{"compound": "monoclinic Li₂MnTeO₆", "space_group": "C2, No. 5", "system": "neutral Li self-interstitial, 30 atoms per supercell", "method": "r2SCAN+rVV10", "theoretical largest E_g near the Fermi energy [eV]": 1.803, "theoretical energy gap between occupied and unoccupied states [eV]": 0.474}
{"compound": "trigonal ZnTe (zinc telluride)", "space_group": "P3̄m1, No. 164", "system": "neutral Te antisite on the Zn site, 36 atoms per supercell", "method": "r2SCAN+D4", "theoretical largest E_g near the Fermi energy [eV]": 1.104, "theoretical energy gap between occupied and unoccupied states [eV]": 1.104, "measured": "undoped ZnTe (F-43m): band gap 2.26 eV (bulk)"}
{"compound": "hexagonal ordered WSe₁.₅Te₀.₅", "space_group": "P6̄m2, No. 187", "method": "DFT (LDA)", "theoretical largest E_g near the Fermi energy [eV]": 0.832, "theoretical energy gap between occupied and unoccupied states [eV]": 0.832}
{"compound": "monoclinic ordered Cd₀.₄Hg₀.₄Zn₀.₂S", "space_group": "Cm, No. 8", "system": "neutral Cd antisite on the Hg site (site 1 of 2), 50 atoms per supercell", "method": "DFT-r2SCAN", "theoretical largest E_g near the Fermi energy [eV]": 0.929, "theoretical energy gap between occupied and unoccupied states [eV]": 0.929}
{"compound": "orthorhombic In₇NP₆", "space_group": "Imm2, No. 44", "system": "neutral vacant P site (site 2 of 3), 28 atoms per supercell", "method": "DFT-HSE06", "theoretical largest E_g near the Fermi energy [eV]": 0.287, "theoretical energy gap between occupied and unoccupied states [eV]": 0.000}
{"compound": "LiAlMo2O8", "space_group": "P-1", "system": "V substituting for Mo (site 1 of 2), 1 in 8", "method": "r2SCAN0", "remark": "doubtful", "theoretical largest E_g near the Fermi energy [eV]": 3.807}
{"compound": "trigonal RbFeS₂O₈", "space_group": "P3̄, No. 147", "system": "neutral S self-interstitial, 36 atoms per supercell", "method": "DFT-HSE06", "remark": "not the ground state", "theoretical largest E_g near the Fermi energy [eV]": 2.045, "theoretical energy gap between occupied and unoccupied states [eV]": 2.045, "total spin moment m_s of the cell [μB]": 15, "maximum spin magnetic moment on a single atom [μB]": 4.226}
{"compound": "monoclinic ordered Cs₀.₅Rb₁.₅CuP", "space_group": "Pm, No. 6", "system": "Ba at the Cs position, 1 of 4 replaced", "method": "DFT-PBEsol", "theoretical largest E_g near the Fermi energy [eV]": 0.923, "theoretical energy gap between occupied and unoccupied states [eV]": 0.000}
{"compound": "hexagonal Ba₃Sb₂P", "space_group": "P6̄2m, No. 189", "system": "Sn at the Sb position, dopant: Sn, 12.5%", "method": "DFT-HSE06", "theoretical largest E_g near the Fermi energy [eV]": 0.227, "theoretical energy gap between occupied and unoccupied states [eV]": 0.227, "total spin moment m_s of the cell [μB]": 1, "maximum spin magnetic moment on a single atom [μB]": 0.236}
{"compound": "monoclinic InGa₂P₃", "space_group": "P2, No. 3", "method": "DFT-HSE06", "theoretical largest E_g near the Fermi energy [eV]": 2.026, "theoretical energy gap between occupied and unoccupied states [eV]": 2.026}
{"compound": "orthorhombic ordered Ga₀.₅Al₀.₅P₀.₅As₀.₅", "space_group": "Pmm2, No. 25", "system": "Hg at the Al position, 1 of 8 replaced", "method": "DFT-HSE06", "theoretical largest E_g near the Fermi energy [eV]": 1.644, "theoretical energy gap between occupied and unoccupied states [eV]": 0.000}
{"compound": "trirutile MgBi₂O₆", "system": "As at the Bi position, dopant: As, 25%", "method": "DFT-HSE06", "remark": "doubtful", "theoretical largest E_g near the Fermi energy [eV]": 1.192, "measured": "MgBi2O6 (P42/mnm): optical gap 1.8 eV (at an unstated temperature, on a degenerate n-type polycrystal)"}
{"compound": "trigonal CsScCdBr₆", "space_group": "P312, No. 149", "method": "DFT-HSE06", "theoretical largest E_g near the Fermi energy [eV]": 4.233, "theoretical energy gap between occupied and unoccupied states [eV]": 4.233}
{"compound": "cubic BeCd₃Te₄", "space_group": "P4̄3m, No. 215", "system": "Zn at the Cd position, 1 of 12 replaced", "method": "DFT-HSE06", "theoretical largest E_g near the Fermi energy [eV]": 2.045, "theoretical energy gap between occupied and unoccupied states [eV]": 2.045}
{"compound": "orthorhombic MgVO₃", "space_group": "Cmcm, No. 63", "system": "Ni at the vanadium position, 1 of 6 replaced", "method": "DFT-HSE06", "remark": "doubtful", "theoretical largest E_g near the Fermi energy [eV]": 1.148}
{"compound": "rhombohedral FeAlF₆", "space_group": "R3̄, No. 148", "method": "DFT-HSE06", "theoretical largest E_g near the Fermi energy [eV]": 5.587, "theoretical energy gap between occupied and unoccupied states [eV]": 5.587, "maximum spin magnetic moment on a single atom [μB]": 4.309}
{"compound": "monoclinic MgAl₄O₇", "space_group": "C2/c, No. 15", "method": "DFT-r2SCAN", "theoretical largest E_g near the Fermi energy [eV]": 5.119, "theoretical energy gap between occupied and unoccupied states [eV]": 5.119}
{"compound": "rhombohedral Ga₄Al₃P₇", "space_group": "R3, No. 146", "method": "DFT-HSE06", "theoretical largest E_g near the Fermi energy [eV]": 2.295, "theoretical energy gap between occupied and unoccupied states [eV]": 2.295}
{"compound": "orthorhombic BeHg₃Se₂Te₂", "space_group": "Pmm2, No. 25", "system": "neutral Hg antisite on the Te site (next to 4 Hg), 32 atoms per supercell", "method": "DFT-HSE06", "theoretical largest E_g near the Fermi energy [eV]": 0.926, "theoretical energy gap between occupied and unoccupied states [eV]": 0.926}
{"compound": "Sr3Fe3Si2SbO14", "space_group": "P321", "system": "Ni substituting for Fe, 1 in 6", "method": "DFT-HSE06", "remark": "not the ground state", "theoretical largest E_g near the Fermi energy [eV]": 2.910, "theoretical energy gap between occupied and unoccupied states [eV]": 2.910, "total spin moment m_s of the cell [μB]": 28, "maximum spin magnetic moment on a single atom [μB]": 4.022}
{"compound": "Cu2ZnGeTe4", "space_group": "I-4", "system": "Cr substituting for Cu (site 2 of 2), 1 in 8", "method": "DFT-HSE06", "theoretical largest E_g near the Fermi energy [eV]": 0.306, "theoretical energy gap between occupied and unoccupied states [eV]": 0.293, "total spin moment m_s of the cell [μB]": 5, "maximum spin magnetic moment on a single atom [μB]": 4.076}
{"compound": "monoclinic ordered CdSe₀.₇₅Te₀.₂₅", "space_group": "Pm, No. 6", "method": "GW (G0W0 from PBEsol)", "theoretical largest E_g near the Fermi energy [eV]": 0.730, "theoretical energy gap between occupied and unoccupied states [eV]": 0.730}
{"compound": "ordered NiSe₀.₅S₁.₅", "system": "two-dimensional structure", "method": "HISS", "theoretical largest E_g near the Fermi energy [eV]": 0.989, "theoretical energy gap between occupied and unoccupied states [eV]": 0.989}
{"compound": "monoclinic ordered In₀.₅Ga₀.₅P", "space_group": "Cm, No. 8", "system": "neutral In self-interstitial, 32 atoms per supercell", "method": "DFT-HSE06", "theoretical largest E_g near the Fermi energy [eV]": 1.412, "theoretical energy gap between occupied and unoccupied states [eV]": 0.000, "measured": "undoped In0.5Ga0.5P (alloy, F-43m): band gap 1.98 eV"}
{"compound": "triclinic BaCuBiTe₃", "space_group": "P1̄, No. 2", "system": "Ti at the Bi position, 1 of 6 replaced", "method": "DFT-HSE06", "theoretical largest E_g near the Fermi energy [eV]": 1.394, "theoretical energy gap between occupied and unoccupied states [eV]": 1.394, "total spin moment m_s of the cell [μB]": 1, "maximum spin magnetic moment on a single atom [μB]": 0.989}
{"compound": "orthorhombic GaO (gallium(II) oxide)", "space_group": "Immm, No. 71", "method": "DFT-PBEsol", "theoretical largest E_g near the Fermi energy [eV]": 1.780, "theoretical energy gap between occupied and unoccupied states [eV]": 1.780}
{"compound": "powellite (calcium molybdenum oxide)", "system": "Pd at the Ca position, 1 of 4 replaced", "method": "evGW0@r2SCAN", "theoretical largest E_g near the Fermi energy [eV]": 3.623, "theoretical energy gap between occupied and unoccupied states [eV]": 3.623, "measured": "undoped CaMoO4 (tetragonal scheelite, I41/a): band gap 3.79 eV (powder, UV-vis diffuse reflectance)"}
{"compound": "triclinic ordered Cd₂Sn₂.₅Ge₀.₅O₈", "space_group": "P1̄, No. 2", "system": "neutral vacant O site (site 8 of 8), 26 atoms per supercell", "method": "WC", "theoretical largest E_g near the Fermi energy [eV]": 0.904, "theoretical energy gap between occupied and unoccupied states [eV]": 0.904}
{"compound": "Ga3AlPSb3", "space_group": "Pmm2", "system": "Sn substituting for Al, 1 in 4", "method": "DFT-HSE06", "theoretical largest E_g near the Fermi energy [eV]": 0.579, "theoretical energy gap between occupied and unoccupied states [eV]": 0.000}
{"compound": "monoclinic Al₆P₃AsSb₂", "space_group": "Pm, No. 6", "system": "neutral P antisite on the Al site (site 5 of 6), 24 atoms per supercell", "method": "PBEsol0", "theoretical largest E_g near the Fermi energy [eV]": 0.880, "theoretical energy gap between occupied and unoccupied states [eV]": 0.880}
{"compound": "orthorhombic Ag₂ZnSnS₂Te₂", "space_group": "Fmm2, No. 42", "system": "neutral vacant S site, 32 atoms per supercell", "method": "DFT-HSE06", "theoretical largest E_g near the Fermi energy [eV]": 0.353, "theoretical energy gap between occupied and unoccupied states [eV]": 0.353}
{"compound": "RbKI2O6", "space_group": "Pm", "system": "neutral H interstitial, 30-atom cell", "method": "AM05", "theoretical largest E_g near the Fermi energy [eV]": 2.392, "theoretical energy gap between occupied and unoccupied states [eV]": 2.392}